{"compound": "Sc2TiZnN", "space_group": "P4/mmm, No. 123", "system": "neutral N self-interstitial (N_i), 30-atom cell, from the pure elements", "method": "DFT-HSE06", "remark": "doubtful: it includes the strain energy of another functional's geometry", "E_form [eV]": -2.43}
{"compound": "CaPt3Ga2", "space_group": "P6/mmm, No. 191", "method": "DFT-r2SCAN", "incompressibility [GPa]": 150}
{"compound": "double perovskite Ca2ScSbO6(010)", "system": "5.6 Å film", "method": "MACE-MPA-0+D3(BJ) (machine-learned potential)", "specific surface energy [J m-2]": 1.63}
{"compound": "TiAg2Al", "space_group": "P4/mmm", "system": "(110) surface, 6.3 Å film", "method": "DFT-PBEsol", "specific surface energy [J m-2]": 1.39}
{"compound": "MnBiO4", "system": "(110) thin film, about 8 Å thick (on the ordered crystal's own axes), with Se for the outermost O", "method": "DFT (LDA)", "WF [eV]": 5.27}
{"compound": "ordered Sn0.5Ge0.5Se", "system": "Br substitutional on Se (Br_Se) (next to 2 Ge and 1 Sn) in a sheet, 1 in 16", "method": "DFT (LDA)", "remark": "doubtful", "WF [eV]": 4.00}
{"compound": "RuCd6", "space_group": "Fm-3m", "method": "DFT-HSE06", "E_form [eV atom⁻¹]": 0.04}
{"compound": "Zr2GaN", "space_group": "R3m", "system": "(11-20) surface, 6.4 Å film", "method": "DFT-r2SCAN", "specific surface energy [J m-2]": 1.76}
{"compound": "Ge3Si2C", "space_group": "P3m1, No. 156", "method": "DFT-PBEsol", "mean atomic volume [Å3/atom]": 18.2}
{"compound": "CaMg2Cu4", "space_group": "I4/mmm", "method": "DFT-r2SCAN", "density of states N(E) averaged over approximately E_F ± 0.4 eV [states/eV per atom]": 0.366}
{"compound": "Sc2NiAg", "space_group": "P4/mmm, No. 123", "system": "neutral Sc vacancy (V_Sc), 32-atom cell, from the pure elements", "method": "DFT-PBEsol", "E_form [eV]": 1.68}
{"compound": "Ga6AlAs6Sb", "space_group": "R3m", "system": "neutral Sb interstitial, 42-atom cell", "method": "DFT-PBEsol", "displacement d_max of the most displaced host atom [Å]": 2.225}
{"compound": "Sr2H3NO6", "space_group": "P-62m, No. 189", "method": "HISS", "theoretical largest energy gap near the Fermi level [eV]": 5.891, "theoretical energy gap between occupied and unoccupied states [eV]": 5.891}
{"compound": "VBr2I", "space_group": "Cmcm, No. 63", "system": "neutral Br vacancy (Vac_Br), 32-atom cell, from the pure elements", "method": "HSE06+D3(BJ)", "remark": "doubtful: it includes the strain energy of another functional's geometry", "E_form [eV]": 2.12}
{"compound": "CuInGa3(100)", "space_group": "P2_1/m, No. 11", "system": "11.9 Å film", "method": "DFT-PBEsol", "density of states N(E) averaged over approximately E_F ± 0.2 eV [states/eV per atom]": 0.357}
{"compound": "Ta8PdPt", "space_group": "P-1, No. 2", "method": "revTPSS", "remark": "doubtful: it includes the strain energy of another functional's geometry", "Ta4Pt–Ta4Pd mixing energy (I4/m endmembers as reference) [meV per atom]": -1.587}
{"compound": "HfRe2", "space_group": "P6_3/mmc, No. 194", "method": "DFT-r2SCAN", "E_form [eV atom⁻¹]": -0.46}
{"compound": "delafossite ScCuO2", "space_group": "R-3m, No. 166", "system": "Lu substitutional on Sc (Lu_Sc), 1 in 7", "method": "DFT-HSE06", "theoretical largest energy gap near the Fermi level [eV]": 3.647, "theoretical energy gap between occupied and unoccupied states [eV]": 3.647, "experiment": "undoped ScCuO2 (3-layer polytype, R-3m): optical gap = 3.88 eV (powder, UV-vis absorption spectra)"}
{"compound": "LaAuO3", "space_group": "P2_1/m, No. 11", "system": "neutral O vacancy (V_O) (4-fold site), 30-atom cell", "method": "DFT-HSE06", "displacement d_max of the most displaced host atom [Å]": 0.340}
{"compound": "HfZrRuSi2", "space_group": "C2/m, No. 12", "method": "mBEEF", "density of states N(E) averaged over approximately E_F ± 0.4 eV [states/eV per atom]": 0.455}
{"compound": "ordered In0.75Ga0.25P0.5Sb0.5(11-20)", "space_group": "R3m, No. 160", "system": "6.5 Å film", "method": "DFT-PBEsol", "VBM depth below vacuum [eV]": 4.94}
{"compound": "enargite Cu3AsS4", "method": "optB88-vdW", "theoretical largest energy gap near the Fermi level [eV]": 0.996, "theoretical energy gap between occupied and unoccupied states [eV]": 0.043, "experiment": "band gap = 1.24 eV"}
{"compound": "D019 Ti3In", "space_group": "P6_3/mmc, No. 194", "system": "Pb substitutional on In (Pb_In), 1 in 6", "method": "DFT-PBEsol", "substitutional energy [eV]": 0.18}
{"compound": "Ga2Al4As3Sb3", "space_group": "P3m1, No. 156", "system": "neutral antisite Ga on the As sublattice (Ga_As) (next to 1 Al and 3 Ga), 48-atom cell", "method": "HISS", "remark": "doubtful", "net magnetic moment of the simulation cell (spin only) [μ_B]": 2}
{"compound": "Pd4Ge", "space_group": "Cmmm, No. 65", "system": "neutral interstitial H (H_i), 30-atom cell", "method": "DFT-PBEsol", "density of states N(E) averaged over approximately E_F ± 0.4 eV [states/eV per atom]": 0.459}
{"compound": "MoO2Cl2", "system": "H substituting for O (site 2 of 2) in a sheet, 1 in 8", "method": "DFT-HSE06", "lattice constant a [Å]": 3.843, "b [Å]": 8.023, "thickness between the outermost atoms [Å]": 4.479, "average distance from the dopant atom to the nearest neighboring atom [Å]": 1.788, "relative variation of the area per atom [%]": -0.457}
{"compound": "LiAuS2(010)", "space_group": "C2/m, No. 12", "system": "12.4 Å film", "method": "DFT-r2SCAN", "EA [eV]": 4.38}
{"compound": "CoNi2InSb(11-20)", "space_group": "P-6m2, No. 187", "system": "6.2 Å film", "method": "DFT-HSE06", "remark": "doubtful: it includes the strain energy of another functional's geometry", "specific surface energy [J m-2]": 1.25}
{"compound": "TaWMo2N4", "space_group": "P-3m1", "method": "DFT-HSE06", "density of states N(E) averaged over approximately E_F ± 0.4 eV [states/eV per atom]": 0.300}
{"compound": "BaAu2SnSb", "space_group": "I-4m2, No. 119", "system": "neutral Sb vacancy (V_Sb), 25-atom cell", "method": "vdW-DF3-opt1", "density of states N(E) averaged over approximately E_F ± 0.4 eV [states/eV per atom]": 0.469}
{"compound": "MgCd3Sn2O6", "space_group": "Pm", "method": "r2SCAN0+SOC", "theoretical largest energy gap near the Fermi level [eV]": 2.077, "theoretical energy gap between occupied and unoccupied states [eV]": 2.077}
{"compound": "ordered Hf0.75Ti0.25N", "space_group": "P4/mmm, No. 123", "system": "neutral Hf vacancy (V_Hf) (site 2 of 2), 32-atom cell, from the pure elements", "method": "r2SCAN+SOC", "E_form [eV]": 1.82}